First-principles data

ordered Sn₀.₅Si₀.₂₅Ge₀.₂₅Te₂ (space group Pmmm, No. 47); PBEsol; density: 5.906 g/cm³; mean nearest-neighbour distance: 2.773 Å; a-axis lattice constant: 4.278 Å; unit cell dimension b: 9.368 Å; unit-cell edge length c: 9.533 Å; mean distance between the Te site and its first-shell neighbors: 2.826 Å
SrNbPS₆ (space group P312, No. 149), at the lattice parameters of SrNbSbS₆; RPBE (remark: doubtful); density of states within about 0.2 eV of the Fermi energy: 0.174 states/eV per atom
SnSi₂Ge₃ (space group P3m1, No. 156); GFN1-xTB (tight binding); elastic stiffness c44: 27.28 GPa
WMo (space group Cmmm), -1.2% biaxial strain in the (001) plane; WC (remark: without LO-TO splitting); highest phonon wavenumber at q = 0 (without LO–TO splitting): 255 cm⁻¹
BaSnZr2O6 (space group P4/mmm); PBEsol; cell volume per atom: 14.4 Å³ per atom
NbOsO4 (space group Cmmm), +1% uniaxial strain along [100]; PBEsol; density of states within about 0.2 eV of the Fermi energy: 0.513 states/eV per atom
FeCoNi₂ intermetallic (space group Pmm2, No. 25), -1% [001] uniaxial strain; r²SCAN; magnetization M: 1.51 Bohr magnetons per atom
ordered GeS₀.₅Se₀.₅, atomically thin sheet; HSE06; electron affinity: 3.07 eV
ordered SbP₀.₅As₁.₅Ga (space group Pm, No. 6); r²SCAN (remark: doubtful: it includes the strain energy of another functional's geometry); formation energy: -0.16 eV per atom
NaCl-type thallium monoiodide; PBE+SOC; bulk elastic modulus: 14 GPa [measured: TlI (Cmcm): bulk modulus 17.1 GPa]
ordered Cd₀.₈Hg₀.₂Te (space group Imm2, No. 44); Stillinger-Weber (force field); lowest Γ-point phonon frequency excluding acoustic modes (imaginary reported as negative): 39.80 cm⁻¹
PdAuSn₈ intermetallic (space group C222, No. 21), +1.6% isotropic strain within the (010) plane; rSCAN; density of states within about 0.2 eV of the Fermi energy: 0.365 states/eV per atom; direction-averaged in-plane stress σip (positive for tension): 1.550 GPa
rubidium niobium selenide (Rb₃NbSe₄) (space group I4̄2m, No. 121); PBEsol; calculated band gap Eg: 1.97 eV
MgIn₂GeO₆ (space group P6̄m2, No. 187); LDA; formation energy: -2.06 eV per atom
SiO₂ (silicon(IV) oxide) (space group Pna2₁, No. 33), -2.25% [001] uniaxial strain; PBE0; calculated smallest valence-to-conduction band gap at the same k-point: 8.281 eV [measured: unstrained SiO2 (P42/mnm): optical gap 8.75 eV (single crystal, 290 K, optical absorption threshold)]
ordered Ta₀.₂₅Nb₀.₇₅S₂ (space group P6̄m2, No. 187); PBE+D3(BJ); density: 5.277 g/cm³; mean nearest-neighbour distance: 2.466 Å; a-axis lattice constant: 3.302 Å; unit-cell edge length c: 23.87 Å; average nearest-neighbor distance at the 6-coordinate Nb site: 2.465 Å
tantalum titanium silicide (TaTiSi₂) (space group Cmmm, No. 65), +0.8% isotropic strain within the (010) plane; LDA; lowest Γ-point phonon frequency excluding acoustic modes (imaginary reported as negative): 35.05 cm⁻¹
sodium niobium sulfide (NaNbS₂) (space group P6₃/mmc, No. 194), -2.4% isotropic strain within the (101̄0) plane; PET-MAD-S 1.6 (machine-learned potential); E_strained − E_unstrained: 10.63 meV/atom; direction-averaged in-plane stress σip (positive for tension): -4.134 GPa
lanthanum platinum silver germanide (La₂PtAgGe₂) (space group P6̄m2, No. 187); PET-OMAD-S (machine-learned potential); cell volume per atom: 22.5 Å³ per atom
CoNiAl2 (space group Cmcm), +2% biaxial strain in the (001) plane; PBEsol; density of states within about 0.2 eV of the Fermi energy: 0.747 states/eV per atom; largest on-site spin moment: 0.003 Bohr magnetons
CrVCN (space group R3m, No. 160); SevenNet-0 (machine-learned potential); lowest Γ-point phonon frequency excluding acoustic modes (imaginary reported as negative): -189.7 cm⁻¹
Bi₂WO₆ (bismuth tungsten oxide) (space group Aea2, No. 41), +0.8% [001] uniaxial strain; PBEsol; cell volume per atom: 13.8 Å³ per atom [measured: unstrained Bi2WO6 (Pca21): volume 13.55 Å³/atom (diffraction)]
ordered Ga₀.₅Al₀.₅P (space group R3m, No. 160); PBE (remark: doubtful: it includes the strain energy of another functional's geometry); formation energy: -0.33 eV per atom
scandium manganese osmium boride (Sc₂Mn₂Os₃B₄) (space group Pbam, No. 55); PBE; a-axis lattice constant: 8.394 Å; unit cell dimension b: 9.787 Å; unit-cell edge length c: 2.992 Å